PBEsol0 predicts that Fe1 Li1 O8 S2 (space group C2/m) (at 2 GPa) has a calculated band gap of 3.73 eV.
LDA predicts that ordered Cd₀.₇₅Hg₀.₂₅Te (space group P-43m) (+2% biaxial strain in the (001) plane, other dimensions held) (remark: doubtful: the gap is so narrow that the bands may be crossed or inverted) has a calculated smallest direct gap of 0.027 eV. Experimentally, Cd0.75Hg0.25Te (alloy, F-43m) has an optical gap of 1.03 eV (film, electrodeposited, annealed at 300 C, optical absorption).
optB86b-vdW predicts that Sn1 Te2 Zn1 (space group Cm) has a calculated band gap of 0.00 eV.
HSE06@PBE gives Mo2SSe3 (space group P-3m1) (+0.8% biaxial strain in the (0001) plane) a calculated band gap of 0.87 eV.
PBE+D3(BJ) predicts that Ga4TeSe3 (space group P3m1) (remark: without LO-TO splitting) has a top optical phonon of 302 cm⁻¹.
GGA-PBEsol predicts that Ca1 Eu1 (space group P4/mmm) (remark: not the ground state) has a density of 4.053 g/cm³, a mean distance to the nearest neighbour of 3.745 Å, a lattice constant a of 3.745 Å, a lattice constant c of 5.608 Å and a mean distance from the Eu site to its 12 nearest neighbours of 3.820 Å.
SevenNet-l3i5 (machine-learned potential) predicts that SnSi3 (space group Fmm2) (-0.75% biaxial strain in the (010) plane) has a lowest optical phonon at the zone centre (negative if imaginary) of 133.6 cm⁻¹.
GGA-PBEsol predicts that CoNiTe2 (space group R-3m) has an energy of formation of 0.02 eV per atom.
GGA-PBEsol predicts that In1 N4 Sc2 Y1 (space group Pmm2) (-2% biaxial strain in the (001) plane) has a lattice constant a of 3.204 Å, a lattice constant b of 4.535 Å, a lattice constant c of 6.605 Å, a density of 6.049 g/cm³, a mean distance to the nearest neighbour of 2.238 Å and a shortest distance from Y to its first shell of neighbours of 2.272 Å.
PBE+D3(BJ) predicts that B1 Li1 S2 (space group R3m) has a volume of 14.6 Å³ per atom.
GGA-PBEsol gives Ag1 Fe1 In1 Pd1 (space group F-43m) a lattice constant a of 6.335 Å, a density of 10.06 g/cm³, a mean distance to the nearest neighbour of 2.743 Å, a shortest distance from Ag to its first shell of neighbours of 2.743 Å and a longest distance from Ag to its first shell of neighbours of 2.743 Å.
PET-OMat-S (machine-learned potential) gives Sn2GeSi (space group Pmm2) (+2% biaxial strain in the (001) plane) a lowest optical phonon at the zone centre (negative if imaginary) of 60.00 cm⁻¹.
GGA-PBEsol predicts that Ba3 O9 Ti2 Zr1 (space group Pmm2) (-2% uniaxial strain along [001]) has an energy relative to the unstrained cell of 3.174 meV/atom and a uniaxial stress, positive in tension of -3.670 GPa.
bond-order (force field) predicts that wurtzite ZnTe (space group P6₃mc) has a volume of 27.4 Å³ per atom. Measurements on ZnTe (P63mc) find a volume of 27.59 Å³/atom (diffraction).
PET-OMAD-S (machine-learned potential) predicts that Hf1 Nb1 Si2 (space group Pmmn) has a volume of 16.4 Å³ per atom.
optB88-vdW predicts that As1 Na1 Pb1 (space group P4₂/mmc) has a volume of 32.8 Å³ per atom.
r²SCAN predicts that tetragonal BaTiO₃ (+0.8% uniaxial strain along [001]) has a calculated band gap of 2.29 eV. When unstrained BaTiO3 (tetragonal, P4mm) is measured, the band gap is 3.3 eV.
rev-vdW-DF2 predicts that h-BN (-1% biaxial strain in the (0001) plane) has an energy relative to the unstrained cell of 6.390 meV/atom and a mean in-plane stress, positive in tension of -11.38 GPa.
GW (G₀W₀@PBE) predicts that ordered Sn₀.₅Si₀.₅O₂ (space group P2₁/c) (+2.4% biaxial strain in the (001) plane) has a calculated smallest direct gap of 3.805 eV.
SCAN predicts that BaAlSiH (space group P3m1) has a volume of 21.3 Å³ per atom.
GGA-PBE predicts that N2 Zn1 Zr1 (space group Ima2) (on the lattice of SnZrN2) has a calculated smallest direct gap of 0.905 eV.
SevenNet-0 (machine-learned potential) gives Al2 Co1 Cu1 (space group P4/mmm) an elastic constant C44 of 38.36 GPa, a Poisson's ratio (Hill average) of 0.374, a longitudinal speed of sound in a polycrystal of 5.465 km/s, a transverse speed of sound in a polycrystal of 2.454 km/s and an elastic Debye temperature of 354.2 K.
PET-MAD-S 1.6 (machine-learned potential) gives ordered Si₁.₅Ge₀.₅C (space group Cmc2₁) (at 4 GPa) (remark: doubtful: it relaxed to a cell whose proportions differ from the given one's by over 8%) a volume of 12.7 Å³ per atom.
SevenNet-l3i5 (machine-learned potential) predicts that Ba1 O6 Pb1 Ru2 (space group I-42m) (remark: without LO-TO splitting) has a top optical phonon of 531 cm⁻¹.